DFT results

DFT (PBE) run on WMoAl10 (P312) finished: unit-cell edge length a = 4.912 Å, cell parameter along the c axis = 8.885 Å, density ρ = 4.916 g/cm3, mean nearest-neighbour (NN) spacing = 2.754 Å, d_min(Mo–first shell) = 2.750 Å, maximum distance from Mo to its first-shell neighbors = 2.836 Å
PBE+U run on Mn4O3F5 (Imm2) finished: unit-cell edge length a = 6.255 Å, cell length b = 7.215 Å, cell parameter along the c axis = 6.435 Å
DFT (PBEsol) run on Na3Bi2 (C2/c, no. 15) finished: unit-cell edge length a = 8.492 Å, cell length b = 8.839 Å, cell parameter along the c axis = 8.168 Å, density ρ = 5.418 g/cm3, mean nearest-neighbour (NN) spacing = 3.181 Å, β angle of the conventional unit cell = 103.2 deg
DFT-LDA run on theta-Al2O3, uniaxial [010] strain of -0.8% finished: unit-cell edge length a = 11.75 Å, cell length b = 2.876 Å, cell parameter along the c axis = 5.600 Å, density ρ = 3.689 g/cm3, mean nearest-neighbour (NN) spacing = 1.779 Å, d_min(O–first shell) = 1.748 Å [observed: Al2O3 (C2/m): a = 11.86, c = 5.63 Å (powder, X-ray diffraction, on the paper's own axes); unstrained Al2O3 (θ, C2/m): density 3600 kg/m³, or 3.6 g/cm³ (approximate value)]
DFT-LDA run on ScZrCo2In (Cmmm) finished: unit-cell edge length a = 9.663 Å, cell length b = 9.947 Å, cell parameter along the c axis = 3.296 Å, density ρ = 7.734 g/cm3, mean nearest-neighbour (NN) spacing = 2.540 Å, d_min(Co–first shell) = 2.333 Å
DFT (PBE) run on La2O2Te (I4/mmm, no. 139), -2% biaxial strain parallel to (001) finished: unit-cell edge length a = 4.053 Å, cell parameter along the c axis = 13.39 Å, density ρ = 6.602 g/cm3, mean nearest-neighbour (NN) spacing = 2.611 Å, d_min(Te–first shell) = 3.561 Å, maximum distance from Te to its first-shell neighbors = 4.584 Å [observed: unstrained La2O2Te (I4/mmm): a = 4.113, c = 13.08 Å (diffraction)]
DFT (PBEsol) run on CoFe (Pm-3m) finished: unit-cell edge length a = 2.797 Å, density ρ = 8.708 g/cm3, mean nearest-neighbour (NN) spacing = 2.423 Å, d_min(Co–first shell) = 2.423 Å, maximum distance from Co to its first-shell neighbors = 2.423 Å [observed: a = 2.856 Å, density 8.2 g/cm³ (wairauite)]
DFT (PBE) run on Zn2AsI (R3m, no. 160), 2 GPa finished: unit-cell edge length a = 4.178 Å, cell parameter along the c axis = 21.36 Å, density ρ = 5.131 g/cm3, mean nearest-neighbour (NN) spacing = 2.482 Å, average distance from the Zn site to its first coordination shell = 2.399 Å
DFT (PBEsol) run on Na2SiO3 (Cmc2_1, no. 36) finished: unit-cell edge length a = 10.55 Å, cell length b = 6.098 Å, cell parameter along the c axis = 4.819 Å, density ρ = 2.616 g/cm3, mean nearest-neighbour (NN) spacing = 1.851 Å, d_min(Si–first shell) = 1.612 Å [observed: a = 10.43, b = 6.02, c = 4.81 Å (diffraction, on the paper's own axes), density 2.614 g/cm³]
r²SCAN+D3(BJ) run on MoReS4 (R3m, no. 160), 1.5 GPa finished: unit-cell edge length a = 3.201 Å, cell parameter along the c axis = 35.31 Å, density ρ = 6.523 g/cm3, mean nearest-neighbour (NN) spacing = 2.390 Å, d_min(S–first shell) = 2.373 Å, maximum distance from S to its first-shell neighbors = 2.406 Å
DFT (PBE) run on Ba2TiRuO6 (P4/mmm, no. 123), 4 GPa finished: unit-cell edge length a = 3.989 Å, cell parameter along the c axis = 8.051 Å, density ρ = 6.736 g/cm3, mean nearest-neighbour (NN) spacing = 2.156 Å, d_min(Ba–first shell) = 2.821 Å, maximum distance from Ba to its first-shell neighbors = 2.844 Å
DFT (r2SCAN) run on Fe2Se3O9 (P6_3/m, no. 176), uniaxial [0001] strain of +1.5% (remark: not the ground state) finished: unit-cell edge length a = 7.878 Å, cell parameter along the c axis = 7.457 Å, density ρ = 4.082 g/cm3, mean nearest-neighbour (NN) spacing = 1.738 Å, d_min(Se–first shell) = 1.698 Å, maximum distance from Se to its first-shell neighbors = 1.735 Å [observed: unstrained Fe2Se3O9 (P63/m): a = 7.872, c = 7.326 Å (single crystal, single-crystal X-ray diffraction)]